Simulation summary

Crystal, Symmetry, Case, Method, Remark, Result, experiment
Sr2CaSb2, Cmc21, -, r2SCAN+rVV10, -, hole effective mass mh* harmonically averaged over directions 0.644 m_0, -
trigonal Cd1 Mg4 O6 Zn1, "P-3m1, #164", -2.4% uniaxial strain along [0001], DFT-r2SCAN, -, "lattice thermal conductivity at 300 K, averaged over x, y and z 10.79 W m-1 K-1; basal-plane (⊥ c) lattice thermal conductivity at T = 300 K 12.36 W m-1 K-1; mean phonon thermal conductivity κph at 300 K, excluding phonon-isotope scattering 11.15 W m-1 K-1", -
tetragonal Ag2 P2 Sr1, "I4/mmm, #139", -, DFT-HSE06, -, calculated band gap 0.00 eV, -
orthorhombic Al6 As5 Sb1, "Pmm2, #25", -, DFT-r2SCAN, -, E_form -0.55 eV atom⁻¹, -
LaIr3Pt2, P6/mmm, -, TM, -, density of states within about 0.2 eV of the Fermi energy 0.801 states/eV per atom, -
trigonal Si1 Sn2, "P-3m1, #164", -, SCAN, -, density of states within about 0.2 eV of the Fermi energy 0.132 states/eV per atom, -
tetragonal Ge2 Hf1 Pd2, "I4/mmm, #139", -, HSE12s, -, atomic volume 16.7 Å^3/atom, -
trigonal Rh9 Ti2 V1, "P-3m1, #164", -, DFT-PBEsol, -, B0 269 GPa, -
zinc-blende InP, "F-43m, #216", -2.25% biaxial strain in the (110) plane, DFT (LDA), -, atomic volume 24.4 Å^3/atom, unstrained InP (F-43m): volume 25.27 Å³/atom (diffraction)
orthorhombic As2 B5 P2 Sb1, "Imm2, #44", -, DFT-r2SCAN, -, E_form -0.11 eV atom⁻¹, -
tetragonal C1 Sc2, "I41/amd, #141", -, DFT-HSE06, doubtful, calculated band gap 0.36 eV, -
tetragonal Ga1 Sr1 Zn3, "I4mm, #107", -, DFT (LDA), -, density of states within about 0.2 eV of the Fermi energy 0.447 states/eV per atom, -
tetragonal Ge1 K2 Mg1 Te4, "I-42m, #121", on the lattice of K2MgSnTe4, WC, -, calculated direct band gap 0.601 eV, -
orthorhombic As2 Ga3 In1 Sb2, "Amm2, #38", -, AM05, -, atomic volume 27.7 Å^3/atom, -
tetragonal Ag1 Al5 Ti1, "P4/mmm, #123", -, DFT (LDA), doubtful: it includes the strain energy of another functional's geometry, E_form -0.15 eV atom⁻¹, -
orthorhombic Cu2 S2 Se2 Sn1 Zn1, "Fmm2, #42", 1 + 1 superlattice, DFT-PBEsol, -, E_form -0.42 eV atom⁻¹, -
tetragonal Cd2 P4 Si1 Sn1, "I-4, #82", -2.4% biaxial strain in the (110) plane, DFT-HSE06, -, calculated direct band gap 1.979 eV, -
orthorhombic Ag2 Au2 In3 Sn5, "Fmm2, #42", -, DFT-PBEsol, -, B0 70 GPa, -
tetragonal Cu1 In1 Pd2, "P4/mmm, #123", -, DFT-HSE06, doubtful: it includes the strain energy of another functional's geometry, E_form -0.57 eV atom⁻¹, -
cubic K1 Na1 O6 Ta2, "Fm-3m, #225", -4.5% biaxial strain in the (001) plane, DFT-PBEsol, -, calculated band gap 2.27 eV, -
orthorhombic As1 Rb1, "Cmcm, #63", on the lattice of CsAs, DFT-r2SCAN, -, density of states within about 0.2 eV of the Fermi energy 0.408 states/eV per atom, -
cubic Be1 Te4 Zn3, "P-43m, #215", -1.5% biaxial strain in the (001) plane, DFT-r2SCAN, -, average high-frequency dielectric constant 7.591; direction-averaged n(0) 2.755; optical birefringence (extraordinary minus ordinary) 0.034, -
CoNi2InSb, P3m1, -, DFT-r2SCAN, -, lattice constant a 4.116 Å; length of lattice vector c 5.205 Å; density 8.978 g/cc; mean nearest-neighbor separation 2.478 Å, -
BaSrAg2Sb2, P-3m1, -, DFT-PBEsol, doubtful: it relaxed to a cell whose proportions differ from the given one's by over 8%, atomic volume 28.8 Å^3/atom, -
rhombohedral Hg2 Pb2 S1 Te3, "R3m, #160", -, DFT (LDA), doubtful: it includes the strain energy of another functional's geometry, E_form -0.08 eV atom⁻¹, -
orthorhombic B2 C2 Mg1, "Pnnm, #58", +3.6% shear strain between [010] and [001], DFT-r2SCAN, -, lowest zone-centre optic mode frequency (negative when imaginary) 151.3 1/cm; average high-frequency dielectric constant 7.720; direction-averaged n(0) 2.779, -
CsSiS3, P-1, +1.5% uniaxial strain along [100], PET-OMat-S (machine-learned potential), -, atomic volume 29.5 Å^3/atom, -
calcite CaCO3, "R-3c, #167", +1.5% biaxial strain in the (10-10) plane, DFT-HSE06, -, calculated band gap 7.03 eV, -
MgBe3Se4, P-43m, -, DFT-PBEsol, -, "average high-frequency dielectric constant 5.793; lattice thermal conductivity at 300 K, averaged over x, y and z 27.45 W m-1 K-1; mean phonon thermal conductivity κph at 300 K, excluding phonon-isotope scattering 32.17 W m-1 K-1; direction-averaged n(0) 2.407; optical birefringence (extraordinary minus ordinary) 0.000", -
cubic In1 Mg1 Rh1 Ti1, "F-43m, #216", -, WC, -, E_form -0.41 eV atom⁻¹, -
cubic Hg1 Mg3 Te4, "P-43m, #215", -, DFT-HSE06, -, atomic volume 34.1 Å^3/atom, -
tetragonal As2 Cd2 K1 Na1, "P4mm, #99", -, DFT-HSE06, -, calculated band gap 0.54 eV, -